Computed values

- InCdSb [No. 186]: HSE06 computed band gap 0.00 eV
- Ba₃Cr₂S₆ [No. 139]: HSE06 (remark: doubtful) computed band gap 0.38 eV
- ordered Hf₀.₅Zr₀.₅S₂ [No. 164], under biaxial strain of +1.5% in the (0001) plane: B3PW91 computed band gap 2.13 eV
- Al₃BN₄ [No. 215], at 1.5 GPa: HSE06 computed band gap 4.65 eV
- CaCdZn₂Te₄ [No. 115]: HSE06 computed band gap 1.93 eV
- CsBrF₂ [No. 58]: HSE06 computed band gap 5.17 eV
- W₂Ti₃C₅ [No. 187]: WC computed band gap 0.00 eV
- In2Al4P5As [P3m1], on the lattice of Ga2Al4P5As: PBEsol computed band gap 0.91 eV
- nickel monoboride [No. 63]: MS2 computed band gap 0.00 eV; vs measured: band gap 0 eV (metallic, no gap)
- Al₃PSb₂ [No. 44], (001) in-plane biaxial strain of +4.5%, no out-of-plane cell relaxation: HLE17 computed band gap 1.17 eV
- AuLi4 [I4/mmm]: LDA computed band gap 0.00 eV
- D022 vanadium trialuminide, uniaxially strained by -1.6% along [100]: TM computed band gap 0.00 eV
- Hf3TiSe5Te3 [P3m1], at 2 GPa: HSE06 computed band gap 0.00 eV
- Li5Ga4 [P-3m1]: PBEsol computed band gap 0.00 eV
- InGa₃As₂Sb₂ [No. 38]: HISS computed band gap 0.38 eV
- InTa3B8 [P6/mmm]: HSE06 computed band gap 0.00 eV
- LuNi₄Sn [No. 65]: WC computed band gap 0.00 eV
- Ba2Bi2O2Te3 [C2/m]: HSE06 computed band gap 1.69 eV
- mercury telluride [No. 136], under biaxial strain of +1.5% in the (001) plane: HSE06 computed band gap 0.00 eV; vs measured: unstrained HgTe (F-43m): band gap 0.0 eV (300 K)
- ordered Al₁.₅In₀.₅S₃ [No. 8], under biaxial strain of +2% in the (001) plane: HSE06 computed band gap 3.59 eV
- Sr₂Zn₂GeSn [No. 187], fixed Ba₂Zn₂GeSn cell: HISS computed band gap 0.00 eV
- Zr₂TiFe₃ [No. 166]: PBEsol+DMFT computed band gap 0.00 eV
- ScCu₂Al [No. 225]: HSE06 computed band gap 0.00 eV
- Hf3InN [Cmcm]: PBEsol computed band gap 0.00 eV
- ordered Sr₀.₅Ca₀.₅O [No. 141], uniaxially strained by +1.5% along [110]: PBEsol computed band gap 3.31 eV
- AlB2N3 [I-4m2]: HSE06 computed band gap 4.58 eV
- ordered Sn₀.₁₂₅Si₀.₈₇₅ [No. 215]: HSE06 computed band gap 0.72 eV
- indium monosulfide [No. 160], (0001) in-plane biaxial strain of -3.6%, no out-of-plane cell relaxation: HSE06+D3(BJ) computed band gap 2.26 eV; vs measured: unstrained InS (Pnnm): band gap 1.9 eV (single crystal, 300 K, optical measurements)
- HfZrTiTeS₅ [No. 1]: HISS computed band gap 1.33 eV
- ordered Mg₀.₈₇₅Hg₀.₁₂₅O [No. 47]: PBEsol+D3 computed band gap 1.45 eV
- Sr6Bi3IBr2 [C2/m]: ωB97X computed band gap 4.78 eV
- BaCa3Pb8 [R32]: HSE06 computed band gap 0.00 eV